1. Sr4Au2N (space group I4/mmm), (100) surface, 5.1 Å thick film: rev-vdW-DF2 density of electronic states g(E) within roughly 0.2 eV on either side of the Fermi level 0.755 states/eV per atom
2. MgCd3Te4 (space group Pmm2), I(Te) defect (next to 4 Cd), I doping level: 12.5%: hybrid DFT (HSE06) calculated largest gap near E_F 1.708 eV, calculated energy of the lowest unoccupied state relative to the highest occupied state 0.000 eV
3. Mo5S6Se4 (space group Cm): r²SCAN+D3(BJ) average interlayer distance d 6.322 angstrom
4. Pt3In7 (space group Im-3m), Sn(Pt) defect, 1 out of 12: DFT (r2SCAN) density of electronic states g(E) within roughly 0.4 eV on either side of the Fermi level 0.236 states/eV per atom
5. YMg7C8N16 (space group C2/m), intermediate pair configuration: OFR2 (remark: doubtful: it includes the strain energy of another functional's geometry) pair binding energy (negative = bound) -1.898 eV
6. MgHg2ZnTe4 (space group R3m), (11-20) surface, 11.3 Å thick film: HLE16 ionization energy 6.55 eV
7. Rh8Pt, (110) slab, around 11 Å thick, {100} surface in the parent cubic setting, substitutional Co on the outermost Rh sites: EV93 density of electronic states g(E) within roughly 0.2 eV on either side of the Fermi level 1.178 states/eV per atom, spin polarization near E_F -26.97 %, largest single-site spin moment (m_max) 2.084 μB
8. Hf4GaN2 (space group P21/m), neutral N-on-Ga antisite, 28-atom cell: DFT (PBEsol) (remark: doubtful: it relaxed to a cell whose proportions differ from the given one's by over 8%) density of electronic states g(E) within roughly 0.4 eV on either side of the Fermi level 0.328 states/eV per atom
9. SiP (space group R3m), sheet, 1 layer: HSE06+D3 calculated energy band gap 2.17 eV [measured: bulk SiP (Cmc21): band gap 1.71 eV]
10. HfTiV2Se8, isolated sheet: DFT (r2SCAN) density of electronic states g(E) within roughly 0.4 eV on either side of the Fermi level 0.373 states/eV per atom, spin polarization near E_F 65.63 %, largest single-site spin moment (m_max) 1.375 μB
11. CdZnS2 (space group Pmc21), (010) surface, 6.9 Å film: BEEF-vdW (remark: doubtful: it includes the strain energy of another functional's geometry) specific surface energy 0.42 J/m^2
12. Pb4Sn4Se2TeS5 (space group Pm): sX-LDA (remark: doubtful: it includes the strain energy of another functional's geometry) E_mix (ref. Pb2Sn2SeTe3 and Pb2Sn2SeS3, both R3m) 11.87 meV/atom